DFT results

## MgZn2S2Se in No. 156, +3% biaxial strain parallel to (0001)
GW (G₀W₀@PBEsol) results
calculated minimum direct band gap: 2.443 eV

## h-BN in P63/mmc, +1% uniaxial strain along [11-20]
HSE06@PBE results
calculated minimum direct band gap: 4.773 eV
experiment: BN (hexagonal layered, P63/mmc): smallest direct gap = 6.36 eV (film, 300 K, photocurrent excitation spectroscopy)

## LiCuIn2S4 in I-4
DFT (PBE) results
C13: 41.21 GPa
C33: 69.29 GPa
C44: 29.85 GPa
VRH Poisson's ratio: 0.313
polycrystalline longitudinal sound velocity: 4.421 km/s
isotropic aggregate VS: 2.308 km/s

## NbNBr in No. 31
r²SCAN+D3(BJ) results
distance from nitrogen to the furthest atom in its first coordination sphere: 2.070 Å

## LaAlO3 in Imma, -1% biaxial strain in the (001) plane
DFT (PBEsol) results
strain energy: 2.994 meV/atom
mean biaxial stress (tension positive): -4.455 GPa

## rhodium aluminide (RhAl) in No. 156, constrained to the RhCo lattice
DFT (PBEsol) results
ρλ perpendicular to the c-axis: 5.411 10⁻¹⁶ Ω m²
c-axis resistivity–mean free path product: 14.47 10⁻¹⁶ Ω m²

## SnBi2Te4 in F222
DFT (PBE) results
lattice constant a: 8.951 Å
b: 8.962 Å
c: 12.60 Å
density ρ: 6.882 g/cm³
average nearest-neighbor distance: 3.154 Å
experiment: SnBi2Te4 (trigonal, R-3m): density = 7.49 g/cm³ (calculated from lattice parameters)

## rock-salt HfN in Fm-3m
DFT (PBE) results
volume per atom: 12 Å³/atom
experiment: volume = 11.53 Å³/atom (diffraction)